DFT results

W2Ru2CN (space group Imm2) by PET-OMAD-S (machine-learned potential) → Voigt–Reuss–Hill shear modulus 117.6 GPa, isotropic Young's modulus in the Voigt–Reuss–Hill (VRH) scheme 313.6 GPa, Poisson's ratio (Voigt–Reuss–Hill average) 0.333, longitudinal sound velocity v_l (polycrystalline) 5.806 km/s, transverse sound velocity v_t of the polycrystalline aggregate 2.903 km/s, θ_D from elastic constants 425.6 K
SrZn2In (space group F-43m), on the lattice of SrMg2In by HSE06 → theoretical VBM–CBM gap 0.0 eV
TlHfS2Cl (space group P21/m), +3% uniaxial strain along [010] by PBEsol → V/N 26 Å³/atom
Sn7Ge3PbSi (space group P3m1) by r²SCAN → density of states within about 0.4 eV of the Fermi energy 0.073 states/eV per atom, ω_max(Γ) of the simulation cell 306.2 cm^-1, mixing energy relative to Sn7Ge3Si2 and Sn7Ge3Pb2 in the P3m1 structure 4.196 meV per atom
hR24-tungsten triboride by SevenNet-0 (machine-learned potential) (remark: without LO-TO splitting) → highest Γ-point phonon frequency 887 cm^-1
InAlPAs (space group Pmm2) by M06-SX → theoretical direct band gap 1.729 eV
InAl2NAs2 (space group Imm2), -2.25% biaxial strain in the (100) plane by PET-OMat-S (machine-learned potential) (remark: without LO-TO splitting) → highest Γ-point phonon frequency 732 cm^-1
As2S2Se (space group Pnnm) by HSE06 → theoretical VBM–CBM gap 0.5 eV; vs measured: As2S2Se (amorphous): optical gap = 2.1 eV
In2GaAlSb4 (space group P-4m2) by r²SCAN → a 4.499 Å, c lattice constant 12.69 Å, theoretical density 5.261 g/cm3, mean nearest-neighbour distance 2.722 Å
BeCd2Zn5Se8 (space group R3m) by HSE06 → V/N 24 Å³/atom
BaAgAl2 (space group R-3m) by r²SCAN (remark: doubtful) → intraband plasma energy for polarisation parallel to the basal plane 4.974 eV, c-axis unscreened plasma energy 3.482 eV
ZnTiN2 (zinc titanium nitride) (space group I-42d), on the lattice of ZnHfN2 by r²SCAN → mean nearest-neighbour distance 2.020 Å, Ti-site bond length averaged over the 4 nearest neighbours 1.977 Å
TiVGe (space group I4/mmm) by HSE12s (remark: without LO-TO splitting) → highest Γ-point phonon frequency 334 cm^-1
Ga2O3 (space group R3m) by HSE06 → theoretical VBM–CBM gap 3.7 eV; vs measured: Ga2O3 (monoclinic, C2/m): band gap = 4.9 eV
M-yttrium orthotantalate (space group C2/c) by PBEsol (remark: without LO-TO splitting) → highest Γ-point phonon frequency 805 cm^-1; vs measured: highest zone-centre phonon = 825 cm⁻¹ (powder, Raman at room temperature)
GdVO4 (gadolinium orthovanadate) (space group P4/nbm) by r²SCAN → magnetic moment per atom 1.2 μ_B/atom
Cd3Hg2SeTe4 (space group R3m) by PET-OMat-S (machine-learned potential) → compression modulus 34 GPa
Ba3In2O6 (space group I4/mmm), +1% uniaxial strain along [110] by r²SCAN → theoretical direct band gap 1.897 eV
Li2GeSSe2 (space group Cmc21) by r²SCAN → theoretical density 3.372 g/cm3, mean nearest-neighbour distance 2.366 Å, a 12.37 Å, cell parameter along the b axis 7.035 Å, c lattice constant 6.259 Å, Li-site bond length averaged over the 4 nearest neighbours 2.543 Å
C40 chromium disilicide, at 10 GPa by r²SCAN → volumetric change -4.071 %
Ruddlesden-Popper distrontium titanate (space group I4/mmm) by MACE-MPA-0 (machine-learned potential) → V/N 14 Å³/atom; vs measured: volume = 13.58 Å³/atom (diffraction)
TaNbZnNi (space group P4mm) by LDA → density of states within about 0.2 eV of the Fermi energy 0.841 states/eV per atom, average Fermi velocity 3.476 10⁵ m/s
Cu2ScInW4O16 (space group C2) by rMS-RPBEl (remark: doubtful: it includes the strain energy of another functional's geometry) → mixing energy relative to CuInW2O8 and CuScW2O8 in the C2/c structure 0.335 meV per atom
NaAg3Cl2I2 (space group C2) by SG4 (remark: doubtful: it includes the strain energy of another functional's geometry) → heat of formation -0.6 eV per atom
Pd5Pt (space group Cmmm) by SevenNet-0 (machine-learned potential) → Voigt–Reuss–Hill shear modulus 46.31 GPa, isotropic Young's modulus in the Voigt–Reuss–Hill (VRH) scheme 127.3 GPa, Poisson's ratio (Voigt–Reuss–Hill average) 0.374, longitudinal sound velocity v_l (polycrystalline) 4.208 km/s, transverse sound velocity v_t of the polycrystalline aggregate 1.887 km/s, θ_D from elastic constants 254.3 K
LaY2ZrO (space group P4/mmm) by SevenNet-0 (machine-learned potential) (remark: doubtful: it relaxed to a cell whose proportions differ from the given one's by over 8%) → V/N 25 Å³/atom
Ga4As2BiP (space group I-4), +1.6% biaxial strain in the (110) plane by vdW-DF2 → elastic strain energy 3.810 meV per atom, average in-plane normal stress (+ tensile, − compressive) 1.389 GPa
LiAg3TiSeS3 (space group R3m) by PBEsol+U → static k value 17
FeAl2 (space group Fddd) by SevenNet-0 (machine-learned potential) → V/N 13 Å³/atom
Mg2Cd2HgTe5 (space group R3m) by HSEsol+SOC → theoretical direct band gap 0.994 eV, directionally averaged hole effective mass (harmonic mean) 0.178 m₀
CdSnGePAs (space group P1) by LDA → density of states within about 0.4 eV of the Fermi energy 0.122 states/eV per atom
ZrNi2Si2 (space group I4/mmm), at 7.5 GPa by WC → V/N 13 Å³/atom; vs measured: ZrNi2Si2 (I4/mmm) at ambient pressure: volume = 13.61 Å³/atom (diffraction)